Computed values

- tetragonal Al3Fe4 [I4/mmm]: r²SCAN volume 13 Å³ per atom
- MgScRhPt [F-43m]: LAK density of states within about 0.4 eV of the Fermi level 0.462 states/eV per atom
- ScInGaTiO6 [R3]: GGA-PBEsol density of states within about 0.2 eV of the Fermi level 0.421 states/eV per atom, spin polarisation near the Fermi level 67.43 %, largest spin moment on one atom 0.414 μB
- orthorhombic Pd3Ba2As3 [Immm]: r²SCAN lattice constant a 4.461 Å, lattice constant b 4.517 Å, lattice constant c 36.21 Å, density 7.453 g/cm³, mean distance to the nearest neighbour 2.762 Å
- orthorhombic WVB4 [Pmmm], uniaxial strain ε = -2% along [100]: DFT-LDA density of states within about 0.2 eV of the Fermi level 0.466 states/eV per atom
- rhombohedral NiFeCo2S6 [R3]: GGA-PBEsol volume 14 Å³ per atom
- Sn7Ge5 [Cm]: optB86b-vdW (remark: doubtful: it includes the strain energy of another functional's geometry) energy of formation 0.1 eV per atom
- tetragonal Ti2LaB2 [I4/mmm]: revTPSS density of states within about 0.2 eV of the Fermi level 0.749 states/eV per atom
- tetragonal MnVBaP2 [I-4m2], -2.25% equibiaxial strain in (001): r²SCAN (remark: doubtful) density of states within about 0.2 eV of the Fermi level 0.383 states/eV per atom, spin polarisation near the Fermi level -31.34 %, largest spin moment on one atom 2.899 μB
- Ti3Ir [P4/mmm]: HSE (remark: without LO-TO splitting) top optical phonon 295 cm⁻¹
- orthorhombic PdS2 [Pnnm], +2.4% equibiaxial strain in (100): revTPSS theoretical band gap 0.0 eV [experimental value: unstrained PdS2 (Pbca): band gap 0.7 eV]
- monoclinic Ga4In3P6As [Cm]: HSE theoretical smallest direct gap 1.790 eV, hole mass (harmonic mean over directions) 0.225 m_e
- trigonal Ge3Sn8C [P3m1], -1.5% equibiaxial strain in (0001): GGA-PBEsol theoretical band gap 0.0 eV
- orthorhombic AlZrHf5As2 [Amm2]: PET-MAD-S 1.6 (machine-learned potential) volume 20 Å³ per atom
- orthorhombic ZnNiCoO4 [Imma], pressurized to 2.5 GPa: GGA-PBEsol longest distance from Ni to its first shell of neighbours 2.013 Å, change in volume -1.158 %
- KLaO2 [P63/mmc], on the lattice of KYO2: r²SCAN mean distance to the nearest neighbour 2.456 Å, mean distance from the La site to its 6 nearest neighbours 2.376 Å
- MgCd3Ga5 [Fmm2], +3.6% shear strain between [100] and [001]: HSE density of states within about 0.2 eV of the Fermi level 0.326 states/eV per atom, energy relative to the unstrained cell 1.008 meV/atom, shear stress 0.549 GPa
- SrMoF6 [R-3m]: GGA-PBEsol energy of formation -3.0 eV per atom
- hexagonal BiLiSr [P-6m2]: PET-MAD-S 1.6 (machine-learned potential) energy of formation -0.9 eV per atom
- rhombohedral CrTi3Zr2 [R-3m]: OFR2 (remark: doubtful: it includes the strain energy of another functional's geometry) energy of formation 0.1 eV per atom
- vacancy-ordered double perovskite PtRb2Cl6 [Fm-3m], +1% equibiaxial strain in (001): r²SCAN energy relative to the unstrained cell 0.413 meV/atom, mean in-plane stress, positive in tension 0.232 GPa
- tetragonal MnTl2SiTe4 [I-42m]: PBEsol+DMFT largest lasting moment of a d shell in the paramagnet 4.809 μB, largest instantaneous moment of a d shell 4.830 μB
- trigonal NiIr2 [P-3m1]: HSE (remark: doubtful: it includes the strain energy of another functional's geometry) energy of formation 0.1 eV per atom
- orthorhombic Sb2S3: HSE06+D3(BJ) theoretical band gap 1.8 eV [experimental value: band gap 1.72 eV (stibnite)]
- monoclinic Al5Ni3IrRu [Cm]: GGA-PBEsol density of states within about 0.2 eV of the Fermi level 0.509 states/eV per atom
- rhombohedral BaSiO3 [R-3m], (0001) in-plane biaxial strain of +1.5%, no out-of-plane cell relaxation: GGA-PBEsol (remark: doubtful: two programs disagree under PBEsol) energy relative to the unstrained cell 5.287 meV/atom
- orthorhombic CuIr6Ti5 [Immm]: HSEsol volume 14 Å³ per atom
- trigonal Co2C [P-31m]: MS0 density of states within about 0.2 eV of the Fermi level 0.915 states/eV per atom
- orthorhombic CuNi2 [Immm]: DFT-LDA energy of formation 0.0 eV per atom
- L12-ordered PtFe3: PBEsol+SOC net moment 2.1 μB per atom [experimental value: saturation moment per atom 2.2 μB (Cu3Au (L1_2) type, ordered, extrapolated to 0 K, magnetization)]
- hexagonal close-packed Ni, (10-10) in-plane biaxial strain of -3%, no out-of-plane cell relaxation: GGA-PBEsol mean distance to the nearest neighbour 2.370 Å, shortest distance from Ni to its first shell of neighbours 2.370 Å, longest distance from Ni to its first shell of neighbours 2.425 Å
- monoclinic Ca5O4Se [C2/m]: evGW0@r2SCAN theoretical band gap 3.7 eV